DFT results

We ran DFT (LDA) on tetragonal TaScO$_4$ [No. 119] (uniaxially strained by -2.25% along [001]) and found that its calculated band gap is 2.60 eV.
When trigonal ordered La$_3$CuSi$_{0.5}$Ge$_{0.5}$Se$_7$ [No. 143] is calculated with hybrid DFT (HSE06), the calculated band gap is 2.39 eV.
When trigonal BiCaAsO$_6$ [No. 149] ((11-20) biaxial strain, ε = -1%) is calculated with RS-DDH, the calculated band gap is 4.04 eV.
We ran r2SCAN+D3(BJ)+SOC on Li2ReCl6 [R-3] and found that its calculated band gap is 1.59 eV.
When hexagonal Ni$_6$Ge$_2$Si [No. 189] is calculated with WC, the calculated band gap is 0.00 eV.
When YRhS [F-43m] is calculated with WC, the calculated band gap is 0.00 eV.
We ran PBEsol+DMFT on rhombohedral VCu$_3$S$_3$Se [No. 160] and found that its calculated band gap is 1.11 eV.
We ran DD-r2SCANH on orthorhombic GeTe$_2$ [No. 43] and found that its calculated band gap is 1.45 eV. When GeTe2 (phase not stated) is measured, the optical gap is 0.84 eV (film, annealed at 80 °C, partly crystallised, Tauc plot).
When CdSe [Fm-3m] (+2% biaxial strain in the (001) plane) is calculated with hybrid DFT (HSE06) (remark: doubtful), the calculated band gap is 0.44 eV. Experimentally, unstrained CdSe (hexagonal, P63mc) has a band gap of 1.74 eV.
When rhombohedral RbIO$_3$ [No. 160] (fixed CsIO$_3$ cell) is calculated with hybrid DFT (HSE06), the calculated band gap is 4.43 eV. As measured, unstrained RbIO3 (R3m) has an optical gap of 4.0 eV (at an unstated temperature).
We ran DD-RSH-CAM+SOC on monoclinic ordered In$_{0.5}$Ga$_{0.25}$Al$_{0.25}$Se [No. 5] and found that its calculated band gap is 1.93 eV.
We ran DFT-PBEsol on Ga7P2As2Sb3 [R3m] (on the lattice of In7P2As2Sb3) and found that its calculated band gap is 0.00 eV.
When orthorhombic CuNiSr$_2$P$_2$ [No. 38] is calculated with PBEsol+DMFT, the calculated band gap is 0.00 eV.
When Ga4PAsSb2 [I-4] is calculated with hybrid DFT (HSE06), the calculated band gap is 1.30 eV.
When trigonal ordered Ta$_{0.5}$Nb$_{0.5}$SiC$_2$ [No. 156] ((10-10) biaxial strain, ε = -4.5%) is calculated with DFT-PBEsol, the calculated band gap is 0.00 eV.
We ran PBEsol+SOC on tetragonal SnMnCd [No. 129] (remark: not the ground state) and found that its calculated band gap is 0.00 eV.
We ran DSH on InSbS3 [Pnma] and found that its calculated band gap is 2.40 eV.
We ran EV93 on monoclinic ordered In$_{0.75}$Al$_{0.25}$Sb$_{0.75}$As$_{0.25}$ [No. 8] (uniaxially strained by -1.5% along [100]) and found that its calculated band gap is 0.41 eV.
We ran HISS on Be2CuAlTe4 [I-42m] (at 4.5 GPa) and found that its calculated band gap is 2.54 eV.
We ran hybrid DFT (HSE06) on LuCo2Ge2 [I4/mmm] (-3% uniaxial strain along [001]) and found that its calculated band gap is 0.00 eV.
When MgSiPAs [I212121] is calculated with DD-r2SCANH, the calculated band gap is 2.12 eV.
When monoclinic ordered Na$_{0.5}$Li$_{1.5}$BeS$_2$ [No. 8] is calculated with DSH, the calculated band gap is 5.99 eV.
When tetragonal In$_2$Ti$_6$N [No. 123] is calculated with MS-B86bl, the calculated band gap is 0.00 eV.
We ran hybrid DFT (HSE06) on h-BN [P63/mmc] (+0.5% uniaxial strain along [11-20]) and found that its calculated band gap is 5.47 eV. Experimentally, unstrained BN (hexagonal, P63/mmc) has a band gap of 5.9 eV.
When orthorhombic BiGaS$_4$ [No. 65] is calculated with WC, the calculated band gap is 0.00 eV.
We ran r2SCAN+D3(BJ)-ATM on Ti5VCN5 [P3m1] and found that its calculated band gap is 0.00 eV.
We ran DFT (r2SCAN) on rhombohedral GaAsO$_3$ [No. 160] and found that its calculated band gap is 3.35 eV.
We ran SCAN+rVV10 on Ti4C3 [Cmmm] and found that its calculated band gap is 0.00 eV.
When monoclinic ordered In$_{0.25}$Ga$_{0.75}$P [No. 6] (1.5 GPa) is calculated with PBE0, the calculated band gap is 2.57 eV.
When tetragonal CdPt$_5$P [No. 123] is calculated with rSCAN, the calculated band gap is 0.00 eV.
We ran hybrid DFT (HSE06) on tetragonal Co$_2$RuFeZr$_2$Sc$_2$ [No. 107] and found that its calculated band gap is 0.00 eV.
When tetragonal In$_2$ZnZr [No. 123] (1.5 GPa) is calculated with hybrid DFT (HSE06), the calculated band gap is 0.00 eV.